* GeSi₅ [#119], at 1 GPa: SCAN0 calculated direct gap Eg,dir 1.938 eV
* CsAgI₂ [#129]: DSH+SOC calculated direct gap Eg,dir 4.093 eV
* Sr₂SSe [#166]: HISS+SOC calculated direct gap Eg,dir 4.011 eV
* BaLaH₅ [#15]: DD-r2SCANH+SOC calculated direct gap Eg,dir 3.951 eV
* Si4Ge3Sn [Cm], -1% biaxial strain in the (001) plane: HSEsol (remark: doubtful) calculated direct gap Eg,dir 0.812 eV
* wolframite-type MgMoO₄ [#13], (001) in-plane biaxial strain of -3.6%: HSE06 calculated direct gap Eg,dir 3.997 eV; vs measured: unstrained MgMoO4 (C2/m): band gap = 4.97 eV (single crystal, optical absorption edge)
* BeCdO₂ [#122], at 3 GPa: GLLB-SC calculated direct gap Eg,dir 3.148 eV
* wurtzite MgSe [#186], under uniaxial strain of +2.25% in the [11̄00] direction, other dimensions fixed: ωB97X calculated direct gap Eg,dir 7.850 eV; vs measured: unstrained MgSe (zinc blende, F-43m): band gap = 4.05 eV (300 K)